When NdBiO2Br2 in P4mm is calculated with r²SCAN+D4, the density ρ is 7.24 g/cc and the energy relative to competing phases is 3 meV atom⁻¹. When MgCo7Pd24 in Pm-3m is calculated with r2SCAN, the atomic volume is 14 Å³ per atom. When diaspore-type scandium oxyhydroxide is calculated with r²SCAN+rVV10, the atomic volume is 10 Å³ per atom. When the (110) surface of Zr2CN in P4/mmm is calculated with r2SCAN, the E_surf is 1.6 J/m^2. When ZnGeTeO6 in P312 is calculated with r2SCAN, the calculated bandgap is 2.7 eV. We ran r²SCAN+U+rVV10 on a Na2Mn(SO4)2(1 1 0) slab in C2/c and found that its E_surf is 0.6 J/m^2. When TmTaC2 in R-3m is calculated with r2SCAN, the formation energy per atom is -0.7 eV per atom. We ran r2SCAN on Pd5Ga3 in Pbam and found that its calculated bandgap is 0.0 eV. We ran r2SCAN on CuNb4Te2Se6 in P6_3mc and found that its magnetic moment is 0.0 μB/atom. We ran HSE06 on Sr2CaTeO6 in P21/c and found that its calculated bandgap is 5.5 eV. In experiments on it, the band gap is 3.75 eV (monoclinic double perovskite, ceramic, UV-vis diffuse reflectance). We ran r²SCAN+U on the (110) surface of LiFeGe2O6 in C2/c and found that its ΔE_H* (anion site) is -0.68 eV. When InRh2S4 in Fd-3m is calculated with r2SCAN, the atomic volume is 20 Å³ per atom. We ran r2SCAN on Rb2GeTeO6 in R3 and found that its atomic volume is 15 Å³ per atom. When (NO2)8BiSb7F48 in Immm is calculated with HSE06, the calculated bandgap is 5.2 eV. We ran HSE06 on lanthanum stannate (La2Sn2O7) in P-1 and found that its calculated bandgap is 3.9 eV. When La2Sn2O7 (pyrochlore, Fd-3m) is measured, the band gap is 4.3 eV. We ran r²SCAN with spin-orbit coupling on HgBeTe2 in I-42d and found that its Δ_SO (r2SCAN+SOC) is 0.847 eV, its valence-band-edge spin splitting calculated with r²SCAN is 7 meV, its linear spin-splitting coefficient at the valence band maximum (r2SCAN) is 0.32 eV Å, its Rashba-like share of the spin pattern at the top of the valence band (r2SCAN meta-GGA) is 0.00 % and its fraction of the valence-band-edge spin texture along a single axis (r2SCAN) is 50 %.